According to HSE06@PBE, the point defect S<sub>Se</sub>[0] (site 3 of 6) in W<sub>3</sub>MoS<sub>2</sub>Se<sub>6</sub> (P3m1) (36-atom cell) has a calculated maximum gap around the Fermi energy of 1.015 eV and a calculated energy gap between occupied and unoccupied states of 1.015 eV. According to r²SCAN, Si substituting for Al in AlBN2 (P-4m2) (1 in 8) has a calculated maximum gap around the Fermi energy of 3.621 eV and a calculated energy gap between occupied and unoccupied states of 0.000 eV. According to HSE06@PBE, the point defect W<sub>Mo</sub>[0] (next to 6 Se) in WMoS<sub>2</sub>Se<sub>2</sub> (P3m1) (36-atom cell) has a calculated maximum gap around the Fermi energy of 1.213 eV and a calculated energy gap between occupied and unoccupied states of 1.213 eV. In experiments on WMoS2Se2 (alloy, P63/mmc), the optical gap is 1.74 eV (nanostructure, UV-Vis absorbance). According to DFT-LDA, a nanosheet of Ge<sub>2</sub>SSe has a calculated maximum gap around the Fermi energy of 0.987 eV and a calculated energy gap between occupied and unoccupied states of 0.987 eV. According to HSE, the point defect Vac<sub>O</sub>[0] in ZnLa<sub>2</sub>TiO<sub>6</sub> (R-3) (30-atom cell) has a calculated maximum gap around the Fermi energy of 2.288 eV and a calculated energy gap between occupied and unoccupied states of 2.288 eV. When undoped ZnLa2TiO6 (P21/c) is measured, the band gap is 3.9 eV (powder, diffuse reflectance). According to HSE06@PBE, the point defect Ga<sub>Al</sub>[0] (site 1 of 3) in Zn<sub>2</sub>GaAl<sub>3</sub>O<sub>8</sub> (P1) (28-atom cell) has a calculated maximum gap around the Fermi energy of 4.141 eV and a calculated energy gap between occupied and unoccupied states of 4.141 eV. According to r²SCAN+rVV10, the point defect Pb<sub>Ga</sub> in TlGaSSe (P-6m2) (1 in 8) has a calculated maximum gap around the Fermi energy of 0.284 eV and a calculated energy gap between occupied and unoccupied states of 0.000 eV. At the GGA-PBE level, Ba<sub>3</sub>SrS<sub>4</sub> (Pm-3m) shows a calculated maximum gap around the Fermi energy of 2.240 eV and a calculated energy gap between occupied and unoccupied states of 2.240 eV. At the PBE0@PBE level, Cd<sub>5</sub>S<sub>3</sub>Se<sub>2</sub> (R3m) shows a calculated maximum gap around the Fermi energy of 2.114 eV and a calculated energy gap between occupied and unoccupied states of 2.114 eV. At the PBE+D3(BJ) level, the point defect Vac<sub>Al</sub>[0] (next to 4 As) in Ga<sub>2</sub>Al<sub>2</sub>PAs<sub>3</sub> (P1) (32-atom cell) shows a calculated maximum gap around the Fermi energy of 0.828 eV and a calculated energy gap between occupied and unoccupied states of 0.000 eV. According to GGA-PBE, the point defect Cd<sub>B</sub> in behierite (BTaO<sub>4</sub>) (1 in 6) (remark: doubtful: a missing or small moment may come from starting with too little spin, or none) has a calculated maximum gap around the Fermi energy of 3.144 eV and a calculated energy gap between occupied and unoccupied states of 0.000 eV. At the GGA-PBEsol level, the point defect Vac<sub>Te</sub>[0] (3-fold site) in Sb<sub>4</sub>Se<sub>3</sub>Te<sub>3</sub> (P-1) (30-atom cell) shows a calculated maximum gap around the Fermi energy of 0.241 eV and a calculated energy gap between occupied and unoccupied states of 0.241 eV. Experimentally, undoped Sb2Se1.5Te1.5 (alloy) has an optical gap of 0.09 eV (optical properties). At the PBEsol0 level, Ge<sub>2</sub>As<sub>2</sub>Te<sub>5</sub> (P-3m1) (remark: doubtful: the k-points may have missed a band edge, or a crossing of bands) shows a calculated maximum gap around the Fermi energy of 1.148 eV and a calculated energy gap between occupied and unoccupied states of 1.148 eV. According to HSE, Ga<sub>2</sub>AlAs<sub>3</sub> (Pm) has a calculated maximum gap around the Fermi energy of 1.425 eV and a calculated energy gap between occupied and unoccupied states of 1.425 eV. At the r²SCAN level, the point defect P<sub>C</sub> (next to 1 Hf and 3 Si) in HfSiC<sub>2</sub> (P3m1) (1 in 18) shows a calculated maximum gap around the Fermi energy of 1.363 eV and a calculated energy gap between occupied and unoccupied states of 0.000 eV. At the GGA-PBEsol level, a neutral F interstitial in YNbO4 (P2/c) (24-atom cell) (remark: doubtful: the moment doesn't fit the electron count, so bands are partly filled on this k-mesh) shows a calculated maximum gap around the Fermi energy of 3.408 eV and a calculated energy gap between occupied and unoccupied states of 0.000 eV. Experimentally, undoped YNbO4 (C2/c) has a band gap of 4.4 eV (transmittance).